Crystal & Space group & Case & Theory & Calculated band gap [eV] & observed \\
\hline
tetragonal lutetium nickel borocarbide & I4/mmm & - & r2SCAN meta-GGA & 0.0 & band gap 0 eV (a metal, no gap) \\
monoclinic LiNH$_{2}$O$_{3}$ & P2$_{1}$/c & 2D sheet, 2 layers & HSE06@PBE & 4.4 & - \\
trigonal zirconium(IV) molybdate & P$\bar{3}$m1 & - & HSE06@PBE & 5.0 & - \\
hexagonal indium(II) telluride & P6$_{3}$/mmc & 2D sheet, 1 layer & PBE+D3(BJ) & 1.6 & InTe (P63/mmc): band gap 1.8 eV (film, 2 layers, scanning tunnelling spectroscopy) \\
stishovite (silicon(IV) oxide) & P4$_{2}$/mnm & (100) facet, 12.7 Å film & PBE0@PBE & 7.3 & bulk SiO2 (P42/mnm): optical gap 8.75 eV (single crystal, 290 K, optical absorption threshold) \\
iron platinum & - & film with its surfaces parallel to the (110) planes, about 8 Å thick, with Co for the outermost Fe & WC & 0.0 & - \\
monoclinic MoWS$_{4}$ & Cm & - & SCAN & 0.9 & MoWS4 (alloy, P63/mmc): band gap 1.4 eV (photoluminescence at ambient conditions) \\
rock-salt PbTe & Fm-3m & (001) surface, 9.6 Å film & DFT-LDA & 0.8 & bulk PbTe (rock salt, Fm-3m): band gap 0.19 eV (4 K, earlier experiment) \\
Nb3B2 & P4/mbm & - & DFT (PBEsol) & 0.0 & band gap 0 eV (metallic, no gap) \\
rhombohedral CsRbI$_{2}$ & R$\bar{3}$m & - & HSE06@PBE & 4.7 & - \\
InGaO$_{2}$ & - & 2D sheet & HSEsol & 0.0 & - \\
tetragonal MgGaN(100) surface & P4/nmm & 7.9 Å film & DFT (PBE) & 0.0 & - \\
tetragonal GaAl$_{4}$P$_{5}$(100) surface & I$\bar{4}$ & 4.4 Å film & HSE06@PBE & 1.3 & - \\
cubic KBa & Pm$\bar{3}$m & - & DFT-LDA & 0.0 & - \\
tetragonal LiSbO$_{2}$ & P4mm & 2D sheet, 3 layers & r2SCAN meta-GGA & 1.9 & - \\
orthorhombic disilver sulfate(010) surface & Fddd & 8.5 Å film & r2SCAN meta-GGA & 1.7 & Ag2SO4 (Fddd): optical gap 3.86 eV (at room temperature, by diffuse reflectance, on a polycrystalline sample) \\